compound	space group	system	experiment	functional	remark	volume per atom [Å^3/atom]
LaN2	Fm-3m	-	-	HSE	-	16
SbGa3P4	P3m1	-	-	GFN1-xTB (tight binding)	-	24
AgI3	R-3m	at 4.5 GPa	-	PET-OMAD-S+D3(BJ) (machine-learned potential)	-	30
CaZrPb2O6	P4mm	-	-	MACE-MPA-0 (machine-learned potential)	doubtful: it relaxed to a cell whose proportions differ from the given one's by over 8%	17
BaSn5	P6/mmm	-	-	rev-vdW-DF2	-	31
CrRuGa	P3m1	-	-	GGA-PBEsol	doubtful	13
Cr2MoSe4Te2	P3m1	-	-	LDA	not the ground state; doubtful	21
CoPtNi3Al5	I4/mmm	-	-	GGA-PBEsol	-	12
Sn3S2Te4	P3m1	+1.5% uniaxial strain along [11-20]	-	r²SCAN+D3(BJ)	-	29
MnFeIr2Co2In2	P-4m2	P-4m2 order with 100% unlike pairs	-	r²SCAN	-	15
Mo	I4/mmm	-	Mo (Im-3m): volume 15.58 Å³/atom (diffraction)	CHGNet 0.3.0 (machine-learned potential)	-	16
YAlO2S	P4mm	-1.2% biaxial strain in the (001) plane	-	HSE	-	14
C22H24S2	P-1	-	volume 9.79 Å³/atom (300 K, diffraction)	rVV10	-	9
Ti2PtNiCu2Al2	P-4m2	-	-	rVV10	-	14
Pd2Pt6In	Imm2	-	-	r²SCAN	-	16
Nb2SeS	Cm	-2% biaxial strain in the (001) plane	-	GGA-PBEsol	-	16